## tetragonal Sr$_2$MnFeO$_5$ (No. 123)
r²SCAN results
theoretical band gap E$_g$: 0.00 eV

## orthorhombic VCr$_2$C$_2$ (No. 63), compare: mixture
LDA results
LDA equilibrium volume: 8.75 A^3/atom
E$_{form}$ calculated within the LDA: -0.295 eV per atom
LDA max. site moment: 0.00 μB
experimental value: volume 9.27 Å³/atom (diffraction)

## LuAgF4 (P21/m)
HSE results
E$_f$: -3.17 eV per atom

## orthorhombic K$_2$CrSe$_2$ (No. 36)
GGA-PBE results
density: 3.22 g cm⁻³
energy of cohesion: 3.03 eV per atom

## Cs2PtHg (P-3m1)
r²SCAN results
volume per atom: 40.9 A^3/atom

## orthorhombic Pb$_2$La$_2$O$_7$ (No. 36)
r²SCAN results
magnetic moment: 0.00 Bohr magnetons per atom

## tetragonal Li$_4$VO$_4$F (No. 82)
r²SCAN results
E$_f$: -2.66 eV per atom

## triclinic Ra$_2$PbSn$_2$S$_5$ (No. 2)
r2SCAN+rVV10 results
E$_f$: -1.28 eV per atom

## NaBiF6 (R-3)
DD-r2SCANH with spin-orbit coupling results
DD-r²SCANH E$_g$(min. direct) − E$_g$(fundamental): 0.01 eV

## huntite-type LuAl$_3$(BO$_3$)$_4$
r²SCAN results
density: 4.58 g cm⁻³
energy above the convex hull of competing phases: -13 meV atom⁻¹
energy of cohesion: 6.77 eV per atom

## orthorhombic NpTiO$_5$ (No. 17)
r2SCAN+rVV10 results
max. atomic moment: 0.99 μB
spontaneous magnetization: 0.00 T
energy advantage of parallel spin alignment over the best alternative arrangement: -6 meV per magnetic atom

## Mg3Cd2O4(OH)2 (P-3m1)
r2SCAN+rVV10 results
magnetic moment: 0.00 Bohr magnetons per atom

## NpZn2Si2 (I4/mmm)
GGA-PBE results
max. atomic moment: 3.54 μB
spontaneous magnetization: 0.00 T
absolute spin polarisation at the Fermi level: 0.0 %
energy advantage of parallel spin alignment over the best alternative arrangement: -44 meV per magnetic atom

## Y(CO3)(OH)·H2O (P21)
HSE results
theoretical band gap E$_g$: 7.16 eV

## tetragonal CaAl$_2$S$_4$ (No. 82)
r²SCAN results
clamped-ion permittivity ε$_∞$ computed with the r2SCAN functional: 4.32

## Mg2Ru4SnSb (R-3m)
r²SCAN results
volume per atom: 15.4 A^3/atom

## BaHgCrF4 (Cccm)
r2SCAN+U results
density: 5.49 g cm⁻³

## CeCr2Si2N (P4/mmm)
GGA-PBE results
magnetic moment: 0.00 Bohr magnetons per atom

## orthorhombic MnGeCl$_4$ (No. 43)
r2SCAN+U results
volume per atom: 24.3 A^3/atom

## cubic SnRu$_2$S$_4$ (No. 227)
GGA-PBE results
volume per atom: 19.7 A^3/atom

## Al(CN2)(NH2) (Ima2)
GGA-PBE results
theoretical lowest direct bandgap: 3.68 eV

## triclinic Li$_5$N$_2$H$_2$(NH$_2$) (No. 1)
GGA-PBE results
density: 1.37 g cm⁻³
energy above the convex hull of competing phases: 28 meV atom⁻¹
energy of cohesion: 3.22 eV per atom

## EuOBr (P4/nmm)
r2SCAN+rVV10 results
volume per atom: 20.4 A^3/atom
experimental value: volume 20.57 Å³/atom (diffraction)

## tetragonal Lu$_2$Pd$_2$Pb (No. 127)
GGA-PBE results
E$_f$: -0.80 eV per atom